Simulation summary

monoclinic TaSn$_3$SSe$_7$ (space group Pm) by MACE-MPA-0 (machine-learned potential) (remark: doubtful: it includes the strain energy of another functional's geometry) -> formation energy -0.46 eV per atom
kesterite CZGS, Se$_{\mathrm{Ge}}$, 1 in 4 by PBEsol -> calculated largest E$_g$ near the Fermi energy 0.464 eV, calculated energy gap between occupied and unoccupied states 0.464 eV; vs experimental value: undoped Cu2ZnGeS4 (I-4): band gap = 2.25 eV (single crystal, spectroscopic ellipsometry at room temperature)
tetragonal Ir$_2$Rh (space group I4$_1$/amd), (001)-oriented surface, 5.7 Å film by optB86b-vdW -> calculated band gap 0.00 eV
monoclinic Ta$_5$Pt (space group C2/m), (100)-oriented surface, 4.8 Å film by HSE06 (remark: doubtful: it includes the strain energy of another functional's geometry) -> E$_{surf}$ 3.55 J m-2